First-principles data

With MACE-MPA-0 (machine-learned potential), we obtain for Ba₄SiGeO₈ (Pm, monoclinic) a volume of 19.1 Å³/atom.
As measured, TiGe2 (Fddd) has a volume of 15.97 Å³/atom (diffraction). With PET-MAD-S 1.6 (machine-learned potential), we obtain for TiGe₂ (P6₂22, hexagonal) a volume of 15.8 Å³/atom.
Calculations on MnFe2Ga (Fm-3m) with PBEsol (remark: not the ground state) yield a volume of 11.0 Å³/atom.
When GaAs (F-43m) is measured, the volume is 22.59 Å³/atom (diffraction). Calculations on GaAs (Cmc21) with r2SCAN+D4 yield a volume of 22.5 Å³/atom.
With r²SCAN, we obtain for Cd2Ge2PSb3 (C2) a volume of 29.0 Å³/atom.
Calculations on Si₄As₃NO₂ (P1, triclinic) with r²SCAN yield a volume of 18.0 Å³/atom.
With HSE06, we obtain for Cd₂PbGeP₄ (I4̄, tetragonal) a volume of 24.6 Å³/atom.
With r2SCAN+rVV10, we obtain for MnFe₂PdNi₂ (P4/mmm, tetragonal) a volume of 12.3 Å³/atom.